Compound	Space group	Case	measured	Theory	Calculated band-gap energy [eV]
MgCdPbZnTe4	Cm	superlattice, 2/2 stacking	-	HSE06 hybrid DFT	1.93
A-type Y2O3	P-3m1	-	Y2O3 (cubic, Ia-3): band gap 5.6 eV	PBE0@PBE	6.72
cubic BaZrO3	-	-	band gap 5.3 eV (cubic perovskite)	HSE06 hybrid DFT	4.62
cubic perovskite SrSnO3	-	-	SrSnO3 (Pnma): band gap 4.1 eV	DFT (PBE)	1.01
SnGeTeSe	Cm	2 + 2 superlattice	-	DFT (PBE)	0.18
Sn2Ge2SSe3	Pm	superlattice, 2/2 stacking	-	HSE06@PBE	0.90
hafnium zirconium nitride (HfZrN)	Cmmm	superlattice, 1/1 stacking	-	r2SCAN+rVV10	0.00
indium gallium aluminum oxide (In2GaAlO6)	R3	-	-	GW (G₀W₀@PBE)	3.43
HfNbN2	P-6m2	-	-	DFT (PBE)	0.00
potassium lanthanum tin oxide (KLaSn2O6)	P4/mmm	-	-	DFT (PBEsol)	1.46
molybdenum sulfide (MoS2)	-	freestanding sheet, bilayer, parallel stacking, S over S	-	HSE06 hybrid DFT	2.19
rubidium copper sulfide (RbCuS2)	Cmcm	-	-	r2SCAN+D3(BJ)	1.09
LaYCF	P3m1	superlattice, 3/3 stacking	-	optB88-vdW	0.00
lithium copper antimonide (LiCuSb)	P6_3mc	-	-	rSCAN	0.00
cadmium nickel oxide (CdNiO2)	P3m1	-	-	DFT (PBE)	0.00
HfSe2	-	sheet, two layers, parallel, Se over a deeper Se	-	HSE06+D3(BJ)-ATM	1.08
copper scandium gallium oxide (Cu2ScGaO4)	P-3m1	superlattice, 1/1 stacking	-	HSE06 hybrid DFT	2.57
GeSb2Te4	-	sheet, two layers, turned 180°, Te over Sb	-	rev-vdW-DF2	0.00
BiSbSe3	-	sheet, two layers, parallel, Se over Sb	-	HSE06 hybrid DFT	0.91
1T-SnSSe	-	-	SnSSe (alloy, P-3m1): band gap 1.59 eV (nanostructure, diffuse reflectance)	HSE06 hybrid DFT	1.45
strontium magnesium zinc nitride (SrMgZnN2)	P2/m	superlattice, 1/1 stacking	-	WC	0.97
Bi2S3	-	sheet, two layers, parallel, S over a deeper S	-	HSE06@PBE	1.27
cubic LaTiO3	-	-	LaTiO3 (phase not stated): band gap 0.2 eV (antiferromagnetic insulating state, below 125 K)	DFT (PBE)	0.00
W4S4Se3Te	Pm	-	-	rev-vdW-DF2	0.82
WZ AlAs	-	-	AlAs (F-43m): band gap 2.2 eV (298 K)	HSE06 hybrid DFT	2.42
Ga4P2AsSb	Cm	-	-	HSE06@PBE	0.76
cesium rubidium tin chloride (CsRbSnCl6)	R-3m	superlattice, 2/2 stacking	-	DFT (PBEsol)	2.50
BaCaZrNbO6	Cm	superlattice, 1/1 stacking	-	LAK	0.00
indium selenide (InSe)	-	freestanding sheet	-	HSEsol	2.37
LiLaCdSbAs	Pmmm	superlattice, 1/1 stacking	-	DFT (PBEsol)	0.00
ordered Hf0.5Ti0.5Si	P2_1/m	-	-	r2SCAN meta-GGA	0.00
Zr4S4SeTe3	Cm	-	-	DFT (PBEsol)	0.00